First-principles data

Within PBE, InGaN2 (P3m1) (-2% biaxial strain in the (0001) plane) is found to have a strain energy of 10.32 meV per atom and an average in-plane stress (tensile positive) of -6.015 GPa.
Within PET-OMAD-S (machine-learned potential), Ru2Al3 (I4/mmm, no. 139) is found to have a compression modulus of 179 GPa.
CdPbSe2 (P-4m2, no. 115) was studied in PBEsol, where its density ρ equals 5.952 g/cm3, its average nearest-neighbor distance ⟨dNN⟩ equals 2.727 Å, its length of lattice vector a equals 4.491 Å, its c equals 6.605 Å and its average distance from the Pb site to its 4 nearest neighbors equals 2.925 Å.
Y2C (R-3m) (+3% uniaxial strain along [0001], other dimensions held) was studied in r2SCAN, where its lowest ω_opt(Γ) (< 0 if imaginary) equals 127.7 1/cm.
Within AM05, PtAl (R-3m, no. 166) is found to have a V/N of 15 Å³ per atom.
FeAg (P4/mmm, no. 123) was studied in AM05, where its magnetic moment per atom equals 1.4 μB/atom.
In2AlP2As (I-4m2, no. 119) was studied in LAK (remark: doubtful: it includes the strain energy of another functional's geometry), where its E_form equals -0.5 eV/atom.
BaCa3S4 (Pm-3m, no. 221) was studied in PET-OMAD-S (machine-learned potential), where its V/N equals 25 Å³ per atom.
InBP2 (P-4m2) was studied in LDA (remark: doubtful), where its N(E) within ~0.2 eV of EF equals 0.027 states/eV per atom.
Within PBEsol, AuIn2 (Fm-3m, no. 225) ((111) biaxial strain, ε = +2%) is found to have a lowest ω_opt(Γ) (< 0 if imaginary) of 109.1 1/cm, a basal-plane ρe-ph at 300 K of 8.249 μΩ-cm, a phonon-induced electrical resistivity in the c direction at 300 K of 8.320 μΩ-cm, an EPC constant λ of 0.417 and an electronic MFP λe (T = 300 K) of 14.62 nm. Measurements on unstrained AuIn2 (Fm-3m) find a resistivity of 8 μΩ cm (295 K, quoted from Jan et al.) and a resistivity of 6.3 μΩ cm (273 K).
Within PBEsol, Na3LiI4 (Pm-3m) is found to have a Hill-averaged shear modulus GH of 10.01 GPa, an isotropic Young's modulus in the Voigt–Reuss–Hill (VRH) scheme of 25.36 GPa, a maximum zone-centre phonon frequency ω_max of the modelled cell of 140.4 1/cm, a ν_VRH of 0.267, a polycrystalline longitudinal sound velocity of 2.852 km s⁻¹ and an isotropic aggregate VS of 1.608 km s⁻¹.
LuTiH4 (P4/mmm, no. 123) was studied in PBEsol, where its N(E) within ~0.4 eV of EF equals 0.300 states/eV per atom, its Hill-averaged shear modulus GH equals 59.50 GPa, its isotropic Young's modulus in the Voigt–Reuss–Hill (VRH) scheme equals 153.0 GPa, its maximum zone-centre phonon frequency ω_max of the modelled cell equals 1290 1/cm, its mixing enthalpy with respect to Fm-3m LuH2 and Fm-3m TiH2 equals 36.93 meV per atom and its ν_VRH equals 0.286.
W7Ta (Pm-3, no. 200) was studied in PET-OMAD-S (machine-learned potential), where its polycrystalline longitudinal sound velocity equals 4.881 km s⁻¹, its isotropic aggregate VS equals 2.542 km s⁻¹ and its Debye temperature from elastic constants equals 334.8 K.
Within r2SCAN, LaRuC (P4/nmm, no. 129) is found to have a N(E) within ~0.2 eV of EF of 0.854 states/eV per atom, a Hill-averaged shear modulus GH of 30.63 GPa, an isotropic Young's modulus in the Voigt–Reuss–Hill (VRH) scheme of 79.33 GPa, an elastic stiffness constant C11 of 141.5 GPa, an elastic stiffness constant C12 of 60.82 GPa and an elastic stiffness constant C13 of 37.57 GPa.
NaPd (Fd-3m, no. 227) was studied in r2SCAN, where its average vF equals 5.103 10⁵ m/s, its direction-averaged ωp equals 4.476 eV and its ρ × λ (directional average) equals 15.64 10⁻¹⁶ Ω m².
3C-SiC (+3% [111] uniaxial strain) was studied in vdW-DF-cx, where its calculated minimum direct band gap equals 4.264 eV. As measured, unstrained SiC (cubic, F-43m) has a smallest direct gap of 6.0 eV (300 K).
Within PBEsol, K4ZnP2 (R-3m, no. 166) is found to have a calculated minimum direct band gap of 1.067 eV.
rock-salt MgO (+1.6% [001] uniaxial strain) was studied in HSE06@PBE, where its calculated minimum direct band gap equals 6.387 eV. As measured, unstrained MgO (Fm-3m) has a band gap of 7.7 eV (approximate).
zinc-blende BeSe (F-43m) was studied in PET-OMAD-S (machine-learned potential), where its compression modulus equals 76 GPa. Experimentally, it has a bulk modulus of 92 GPa (zincblende).
face-centered cubic Re was studied in rVV10, where its V/N equals 15 Å³ per atom. Measurements on Re (P63/mmc) find a volume of 14.71 Å³/atom (diffraction).
Cr (Im-3m, no. 229) was studied in PBE, where its elastic stiffness constant C44 equals 99.97 GPa, its ν_VRH equals 0.292, its polycrystalline longitudinal sound velocity equals 7.549 km s⁻¹, its isotropic aggregate VS equals 4.094 km s⁻¹ and its Debye temperature from elastic constants equals 601.7 K. As measured, it has a C44 of 100 GPa (bcc, single crystal, 300 K, adiabatic), a Poisson's ratio of 0.21 (isotropic), a longitudinal speed of sound of 6608 m/s (293 K), a transverse speed of sound of 4.005 km/s (polycrystal, 293 K) and a Debye temperature of 630 K (calorimetric, low-temperature limit).
Ti2HfCN2 (I4/mmm, no. 139) was studied in r2SCAN, where its V/N equals 11 Å³ per atom.
rock-salt KF ((001) biaxial strain, ε = +3%) was studied in PBEsol, where its V/N equals 20 Å³ per atom. Experiment gives unstrained KF (Fm-3m) a volume of 19.11 Å³/atom (diffraction).
Within PBEsol on HSE06 bands with spin–orbit coupling, wurtzite AlN (P63mc, no. 186) is found to have a hole mobility perpendicular to the c axis at 300 K of 26.53 cm²/Vs, a μh,c (300 K) of 153.3 cm²/Vs, an in-plane averaged hole mobility μh (strained plane, T = 300 K) of 26.53 cm²/Vs and a μh,⊥ (⊥ to strained plane, T = 300 K) of 153.3 cm²/Vs. Measurements on it find a hole mobility of 14 cm²/(V s) (298 K), a hole mobility of 14 cm²/(V s) (wurtzite, 300 K, intrinsic) and a hole mobility of 14 cm²/(V s) (wurtzite, highest value).